| Crystal | Symmetry | Case | experiment | Functional | Remark | Result |
|---|---|---|---|---|---|---|
| cubic TiZr3N4 | Pm-3m | - | - | PBE | - | calculated density 6.795 g/cm3; average nearest-neighbor distance ⟨dNN⟩ 2.259 Å; cell length a 4.519 Å; mean Zr-site bond distance (CN = 6) 2.259 Å |
| alpha-iron | - | - | density = 7.86 g/cm³ (pure), a = 2.87 Å (approximate) | PBE | - | calculated density 8.166 g/cm3; average nearest-neighbor distance ⟨dNN⟩ 2.453 Å; cell length a 2.832 Å; mean Fe-site bond distance (CN = 8) 2.453 Å |
| PbZnSe2 | R3m | - | - | PBEsol | - | calculated density 6.158 g/cm3; average nearest-neighbor distance ⟨dNN⟩ 2.560 Å; cell length a 4.057 Å; length of lattice vector c 24.43 Å; mean first-shell distance ⟨R⟩ for the Se site 2.615 Å |
| cubic SrHfO3 | Pm-3m | - | a = 4.08 Å (E2_1 (perovskite type), listed as cubic, diffraction); SrHfO3 (perovskite): density = 7.74 g/cm³ (from unit-cell volume) | r2SCAN | - | calculated density 7.536 g/cm3; cell length a 4.106 Å |
| cubic molybdenum dioxide | Fm-3m | - | MoO2 (P21/c): density = 6.47 g/cm³ (given as specific gravity) | PBEsol | doubtful | calculated density 7.223 g/cm3; average nearest-neighbor distance ⟨dNN⟩ 2.122 Å |
| rhombohedral IrCo2RuSi8 | R3m | - | - | PBE | - | calculated density 6.251 g/cm3; average nearest-neighbor distance ⟨dNN⟩ 2.352 Å; cell length a 3.837 Å; length of lattice vector c 39.75 Å; mean Ir-site bond distance (CN = 8) 2.475 Å |
| orthorhombic RbNa3F4 | Imma | 50% unlike-species pairs, Imma ordering | - | PBE | - | calculated density 2.834 g/cm3; cell length a 7.239 Å; lattice constant b 10.23 Å; length of lattice vector c 7.296 Å |
| monoclinic Ni2IrCoSi4 | Pm | - | - | PBE | - | calculated density 7.822 g/cm3; average nearest-neighbor distance ⟨dNN⟩ 2.315 Å; cell length a 5.294 Å; lattice constant b 3.238 Å; length of lattice vector c 5.954 Å; conventional unit-cell parameter β 90.08 degrees |
| PtCu2Al6 | P-3m1 | - | - | PBEsol | - | calculated density 5.498 g/cm3; average nearest-neighbor distance ⟨dNN⟩ 2.498 Å; cell length a 4.086 Å; length of lattice vector c 10.11 Å; mean Pt-site bond distance (CN = 8) 2.542 Å |
| GaIn4N5 | R3m | - | - | PBE | - | calculated density 6.563 g/cm3; average nearest-neighbor distance ⟨dNN⟩ 2.113 Å; cell length a 3.496 Å; length of lattice vector c 42.95 Å; mean In-site bond distance (CN = 4) 2.165 Å |
| orthorhombic ZrHf2SiO8 | Cmmm | - | - | r2SCAN | - | calculated density 7.428 g/cm3; average nearest-neighbor distance ⟨dNN⟩ 1.920 Å; cell length a 6.575 Å; lattice constant b 6.612 Å; length of lattice vector c 6.215 Å; mean Si-site bond distance (CN = 6) 1.830 Å |
| tetragonal Ti2BaCaO6 | P4mm | - | - | PBEsol | - | calculated density 5.072 g/cm3; average nearest-neighbor distance ⟨dNN⟩ 2.058 Å; cell length a 3.907 Å; mean Ba-site bond distance (CN = 8) 2.776 Å |
| orthorhombic GeBi2SeTe3 | Imm2 | - | - | r2SCAN | - | calculated density 6.744 g/cm3; average nearest-neighbor distance ⟨dNN⟩ 2.814 Å; cell length a 6.066 Å; lattice constant b 6.174 Å; length of lattice vector c 12.52 Å; mean first-shell distance ⟨R⟩ for the Bi site 3.058 Å |
| InGaAsP | R3m | - | - | PBEsol | - | calculated density 5.016 g/cm3; average nearest-neighbor distance ⟨dNN⟩ 2.469 Å; cell length a 4.068 Å; length of lattice vector c 20.12 Å; mean P-site bond distance (CN = 4) 2.474 Å |
| cubic SnMo6As | Pm-3 | - | - | PBE | - | calculated density 9.965 g/cm3; average nearest-neighbor distance ⟨dNN⟩ 2.552 Å; cell length a 5.042 Å; mean Sn-site bond distance (CN = 12) 2.832 Å |
| BaSrZr2O6 | P4/mmm | - | - | r2SCAN | - | calculated density 5.739 g/cm3; average nearest-neighbor distance ⟨dNN⟩ 2.252 Å; cell length a 4.176 Å; length of lattice vector c 8.351 Å; smallest separation between any zirconium atom and another atom 2.060 Å |
| SiSn | F-43m | - | - | PBEsol | - | calculated density 4.520 g/cm3; average nearest-neighbor distance ⟨dNN⟩ 2.597 Å; cell length a 5.997 Å; smallest separation between any tin atom and another atom 2.597 Å |
| 6H-GeC | P63mc | started as P63mc | - | PBE+D3(BJ) | - | calculated density 5.881 g/cm3; average nearest-neighbor distance ⟨dNN⟩ 1.979 Å; cell length a 3.230 Å; length of lattice vector c 15.87 Å; smallest separation between any germanium atom and another atom 1.978 Å |
| monoclinic Sn3BaO4 | Cm | - | - | rev-vdW-DF2 | - | calculated density 6.258 g/cm3; average nearest-neighbor distance ⟨dNN⟩ 2.186 Å; cell length a 5.257 Å; lattice constant b 4.852 Å; length of lattice vector c 11.60 Å; conventional unit-cell parameter β 90.96 degrees |
| cubic LiLa | Pm-3m | - | - | PBEsol | - | calculated density 4.349 g/cm3; average nearest-neighbor distance ⟨dNN⟩ 3.307 Å; cell length a 3.819 Å; mean Li-site bond distance (CN = 8) 3.307 Å |
| cubic gallium antimonide | Fm-3m | - | GaSb (zincblende, F-43m): density = 5610 kg/m³ (298 K) | rev-vdW-DF2 | - | calculated density 6.624 g/cm3; average nearest-neighbor distance ⟨dNN⟩ 2.884 Å; cell length a 5.769 Å; smallest separation between any gallium atom and another atom 2.884 Å |
| hexagonal ReNa2Se4 | P-62m | - | - | PBE | - | calculated density 5.616 g/cm3; average nearest-neighbor distance ⟨dNN⟩ 2.645 Å; cell length a 12.95 Å; length of lattice vector c 3.349 Å; mean Re-site bond distance (CN = 6) 2.508 Å |
| monoclinic indium | C2/m | - | In (face-centred tetragonal, I4/mmm): density = 7.31 g/cm³ (293 K) | PBEsol | - | calculated density 7.403 g/cm3; average nearest-neighbor distance ⟨dNN⟩ 3.127 Å; cell length a 3.353 Å; lattice constant b 5.515 Å; length of lattice vector c 3.127 Å; conventional unit-cell parameter β 117.0 degrees |
| Mo3SnS8 | P-6m2 | - | - | PBE+D3(BJ) | - | calculated density 5.004 g/cm3; average nearest-neighbor distance ⟨dNN⟩ 2.447 Å; cell length a 3.258 Å; length of lattice vector c 23.93 Å; mean Sn-site bond distance (CN = 6) 2.512 Å |
| orthorhombic Al4WTi | Amm2 | - | - | r2SCAN | - | calculated density 6.161 g/cm3; average nearest-neighbor distance ⟨dNN⟩ 2.674 Å; cell length a 4.034 Å; lattice constant b 3.821 Å; length of lattice vector c 11.88 Å; mean W-site bond distance (CN = 12) 2.783 Å |
| rock-salt tantalum carbide | Fm-3m | - | density = 14.5 g/cm³ (cubic, 293 K), a = 4.45 Å | PBEsol | - | calculated density 14.62 g/cm3; average nearest-neighbor distance ⟨dNN⟩ 2.221 Å; cell length a 4.442 Å; mean Ta-site bond distance (CN = 6) 2.221 Å |
| tetragonal SnCrCu2S4 | I-42m | - | - | PBE | - | calculated density 4.277 g/cm3; average nearest-neighbor distance ⟨dNN⟩ 2.312 Å; cell length a 5.659 Å; length of lattice vector c 10.33 Å; mean Cr-site bond distance (CN = 4) 2.230 Å |
| LiCa2Ga | Fm-3m | - | - | PBEsol | - | calculated density 2.552 g/cm3; average nearest-neighbor distance ⟨dNN⟩ 3.212 Å; cell length a 7.417 Å; mean Ga-site bond distance (CN = 8) 3.212 Å |
| cubic ZrRb4Se4 | P-43m | - | - | PBEsol | - | calculated density 3.747 g/cm3; average nearest-neighbor distance ⟨dNN⟩ 2.944 Å; cell length a 6.924 Å; mean Zr-site bond distance (CN = 4) 2.527 Å |
| monoclinic Zr3Hf3Ge2O16 | C2 | - | - | PBE | - | calculated density 7.520 g/cm3; average nearest-neighbor distance ⟨dNN⟩ 1.961 Å; cell length a 11.68 Å; lattice constant b 5.035 Å; length of lattice vector c 10.07 Å; conventional unit-cell parameter β 115.5 degrees |
| monoclinic SnGeSb8Se14 | P2/m | - | - | rev-vdW-DF2 | - | calculated density 5.909 g/cm3; average nearest-neighbor distance ⟨dNN⟩ 2.843 Å; cell length a 7.064 Å; lattice constant b 4.069 Å; length of lattice vector c 22.20 Å; conventional unit-cell parameter β 90.21 degrees |
| calcite-type gallium borate | - | - | a = 4.571, c = 14.192 Å (single crystal, 293 K, single-crystal X-ray diffraction) | PBE | - | calculated density 4.785 g/cm3; average nearest-neighbor distance ⟨dNN⟩ 1.512 Å; cell length a 4.628 Å; length of lattice vector c 14.43 Å; mean Ga-site bond distance (CN = 6) 2.023 Å |